First-principles data

[GGA-PBE] rhodium, neutral O at an interstitial site, 27-atom cell: density of states within about 0.4 eV of the Fermi level = 1.409 states/eV per atom
[r2SCAN meta-GGA] Fe2CoNi [P4/mmm]: net magnetic moment = 2.07 μB per atom
[GGA-PBE] Ni3Te2 (010) [No. 11], 7.6 Å film: work function = 4.67 eV
[PBE+D3(BJ)] FeB-type lanthanum monosilicide (010), 4.0 Å film: electron affinity = 2.32 eV
[DFT-LDA] AgTi3 (0001) [No. 194], 9.6 Å film (remark: doubtful: it includes the strain energy of another functional's geometry): surface energy = 1.96 J/m²
[r2SCAN meta-GGA] silica (100) [No. 141], 5.3 Å film: electron affinity = 2.27 eV [measured: SiO2 (phase not stated): electron affinity 0.9 eV]
[MACE-MPA-0 (machine-learned potential)] NiAs-type titanium monosulfide: volume = 14.8 Å³ per atom [measured: volume 15.18 Å³/atom (diffraction)]
[GGA-PBEsol] zinc selenide (110), 4.0 Å film: mean distance to the nearest neighbour = 2.364 Å, distance between the film's outermost nuclei = 2.384 Å, shortest distance between two atoms = 2.364 Å
[HSE06@PBE] ordered H2Cd0.5Zn0.5O2 [No. 10], nanosheet, 2 layers: computed band gap = 3.83 eV
[SevenNet-l3i5 (machine-learned potential)] AgCo [No. 187]: volume = 14.6 Å³ per atom
[r2SCAN meta-GGA] YFeNiPt3 [P-6m2]: density of states within about 0.4 eV of the Fermi level = 0.804 states/eV per atom, spin polarisation near the Fermi level = -21.42 %, largest spin moment on one atom = 3.182 μB
[HSE06@PBE] CdAs (010) [No. 61], 11.7 Å film: computed band gap = 0.98 eV